Formula, Symmetry, System, Method, Remark, Highest phonon wavenumber at q = 0 (without LO–TO splitting) [cm⁻¹], observed
ordered HgSe0.5Te0.5, R3m, on the lattice of Cd2SeTe, Stillinger-Weber (force field), without LO-TO splitting, 207, -
D022 TaAl3, -, -, EAM (force field), without LO-TO splitting, 277, -
AlGa5Se6, -, "isolated sheet, +1.5% biaxial strain in its plane", PET-MAD-S 1.6+D3(BJ) (machine-learned potential), without LO-TO splitting, 383, -
rock salt PbTe, -, +0.5% uniaxial strain along [001], PBE, without LO-TO splitting, 27, "unstrained PbTe (rocksalt, Fm-3m): highest zone-centre phonon = 31.46 cm⁻¹ (296 K, inelastic neutron scattering)"